DFT results

## FeCoMn2B4 (space group Pm)
SevenNet-l3i5 (machine-learned potential) results
volume per atom: 8.1 Å³ per atom

## Ga2Al2SbAs3 (space group Cm), +1.5% biaxial strain in the (010) plane
DFT-PBE results
volume per atom: 25.7 Å³ per atom

## BAlN2 (space group Pmn21, no. 31)
DFT-PBEsol results
volume per atom: 8.0 Å³ per atom

## WMo3S6Se2 (space group Cm, no. 8)
DFT (LDA) results
volume per atom: 17.7 Å³ per atom

## CaCdZn10 (space group P6/mmm, no. 191)
PET-OMAD-S (machine-learned potential) results
volume per atom: 16.4 Å³ per atom

## IrCo2NiSi8 (space group C2/m, no. 12)
MACE-MPA-0 (machine-learned potential) results
volume per atom: 13.7 Å³ per atom

## Mn2FePtNi12 (space group Pmmm)
PET-OMat-S (machine-learned potential) results
volume per atom: 11.4 Å³ per atom

## 2H-tin disulfide (space group P-3m1, no. 164)
r²SCAN+D3(BJ) results
volume per atom: 22.9 Å³ per atom

## HfTi2VO8 (space group P2/m)
DFT-PBEsol results
volume per atom: 10.7 Å³ per atom

## Sn2GeSeTe2 (space group P3m1, no. 156)
DFT-PBEsol results
volume per atom: 27.8 Å³ per atom

## InSc5N6 (space group P-6m2, no. 187)
DFT-r2SCAN results
volume per atom: 13.7 Å³ per atom

## cubic sodium selenoantimonate, +1.2% isotropic strain within the (001) plane
DFT-PBEsol results
volume per atom: 26.7 Å³ per atom
experiment: unstrained Na3SbSe4 (I-43m): volume 26.38 Å³/atom (diffraction)

## LaTiGa4 (space group P6/mmm, no. 191)
PET-OMat-S (machine-learned potential) results
volume per atom: 19.6 Å³ per atom

## InGa2Al2P5 (space group R3m, no. 160), +1.5% isotropic strain within the (11-20) plane
DFT-PBE results
volume per atom: 22.6 Å³ per atom

## C2Si3 (space group Imm2, no. 44)
DFT-r2SCAN results
volume per atom: 11.9 Å³ per atom

## CaPb3 (space group Pm-3m, no. 221)
DFT-PBEsol results
volume per atom: 28.8 Å³ per atom
experiment: volume 29.25 Å³/atom (diffraction)

## HfZrCrN3 (space group P3m1, no. 156)
DFT-PBEsol results
volume per atom: 10.5 Å³ per atom

## monoclinic Cr3Se4 (space group C2/m), +1.6% uniaxial strain along [010]
PET-OMat-S (machine-learned potential) results
volume per atom: 20.2 Å³ per atom

## Li2CdSrH6 (space group P4/mmm, no. 123)
DFT-PBEsol results
volume per atom: 9.5 Å³ per atom

## SrFeO2 (space group P4/mmm)
PET-OMat-S (machine-learned potential) results
volume per atom: 14.3 Å³ per atom
experiment: volume 13.84 Å³/atom (diffraction)

## CuIn2Al3O8 (space group Cm, no. 8)
MACE-MPA-0 (machine-learned potential) results
volume per atom: 11.4 Å³ per atom

## BaSrTi2O6 (BST50) (space group Fm-3m, no. 225), uniaxial strain ε = -2% along [001]
DFT-PBE results
volume per atom: 12.6 Å³ per atom

## alpha-gallium, +3.6% isotropic strain within the (100) plane
DFT-PBE results
volume per atom: 21.2 Å³ per atom
experiment: unstrained Ga (Cmce): volume 19.59 Å³/atom (diffraction)

## ordered Ge1.5Si1.5N4 (space group P-6, no. 174), uniaxial strain ε = +3% along [1-100]
DFT-PBEsol results
volume per atom: 11.6 Å³ per atom